SbBN2 (Pmma) was studied in r2SCAN+rVV10 (remark: doubtful: it includes the strain energy of another functional's geometry), where its formation energy equals 0.21 eV/atom.
HfSn3O8 (P-42m) was studied in PBE0, where its calculated smallest direct gap equals 4.098 eV.
orthorhombic Ti3HfO8 (C222) (ε_biax = +1.5% in the (100) plane) was studied in GFN1-xTB (tight binding), where its volume equals 10.9 Å³/atom.
Within GW (G0W0 from PBE), hexagonal GaInS2 (P-6m2) is found to have a calculated band gap of 1.88 eV.
wurtzite GaN (P63mc) was studied in GW (G0W0 from PBEsol), where its calculated band gap equals 2.85 eV. Experimentally, GaN (P63mc) has a band gap of 3.4 eV (hexagonal).
Within HSE06@PBE, tetragonal Zn4SSe2Te (I-4) is found to have a calculated band gap of 2.07 eV.
hexagonal PtPdSi (P-62m) was studied in PET-OMat-S (machine-learned potential), where its volume equals 14.8 Å³/atom.
Pb2F3Cl (R3m) was studied in GGA-PBEsol, where its shear modulus (Hill average) equals 13.91 GPa, its Young's modulus (Hill average) equals 37.69 GPa, its elastic constant C11 equals 68.77 GPa, its elastic constant C12 equals 34.12 GPa and its elastic constant C13 equals 29.83 GPa.
A-type La2O3 (+1.6% biaxial strain parallel to (0001), zero out-of-plane strain) was studied in HSE06@PBE, where its calculated smallest direct gap equals 5.875 eV. Experiment gives La2O3 (C-form, Ia-3) an optical gap of 5.6 eV (film, onset of strong absorption, UV absorption edge).
orthorhombic AlGa3Ni2La2 (Amm2) (ε_biax = -1.5% in the (010) plane) was studied in GGA-PBEsol, where its density of states within about 0.2 eV of the Fermi level equals 0.690 states/eV per atom, its energy relative to the unstrained cell equals 5.890 meV/atom and its mean in-plane stress, positive in tension equals -3.119 GPa.
Within revPBE, CrNiAs (P-62m) is found to have a net magnetic moment of 1.05 μB/atom. Measurements on CrNiAs (P-62m) find a saturation moment per atom of 0.3713 μB (powder, 4.2 K, SQUID magnetometry).
Within r²SCAN, monoclinic Sn2Cu3Ag3 (Pm) (ε_biax = +1.5% in the (001) plane) is found to have a calculated band gap of 0.00 eV.